- ZrHfSi2O8 (space group I-4m2), -0.8% (001) biaxial strain: DFT (PBE) strain perpendicular to the (001) plane 0.529 %
- lanthanum vanadium trioxide (LaVO3) (space group Imma): DFT (PBE) (remark: doubtful: it includes the strain energy of another functional's geometry) ΔEf -2.93 eV/atom
- FeNi2 (space group Cmmm): DFT (PBEsol) net magnetic moment μ 1.35 μB/atom [experiment: FeNi2 (alloy, Fm-3m): saturation moment per atom 1.444 μB (2 K, SQUID)]
- K2TaNbO6 (space group P4/mmm): DFT (PBEsol) ΔEf -2.68 eV/atom
- L10 FeNi: rSCAN atomic volume 11.1 Å³/atom [experiment: volume 11.49 Å³/atom (diffraction)]
- Al2Ga3As2Sb3 (space group Cm): PBE0@PBE theoretical minimum direct energy gap 1.618 eV
- ordered MoSe1.5Te0.5 (space group P3m1), -3% biaxial (0001) strain at constant perpendicular cell length: PBE0 theoretical band-gap energy 1.75 eV [experiment: MoSe1.5Te0.5 (alloy, P63/mmc): optical gap 1.42 eV (1 layer, photoluminescence peak)]
- Bi2CuLiS6 (space group R3): DFT (PBEsol) electronic DOS in a window of about ±0.2 eV centered on the Fermi energy 0.693 states/eV per atom
- Al2Ta (space group P6222): DFT (PBEsol) (remark: without LO-TO splitting) top zone-centre optical mode 349 cm-1
- Ga3PAs2 (space group Cm): HSE06@PBE theoretical band-gap energy 1.32 eV
- ordered W0.5Mo0.5 (space group P21/m): revPBE electronic DOS in a window of about ±0.2 eV centered on the Fermi energy 0.510 states/eV per atom, ⟨vF⟩ 7.394 10⁵ m/s
- GaB2As3 (space group Imm2), +1% (001) biaxial strain: r2SCAN meta-GGA lowest zone-centre optic mode frequency (negative when imaginary) 111.7 cm-1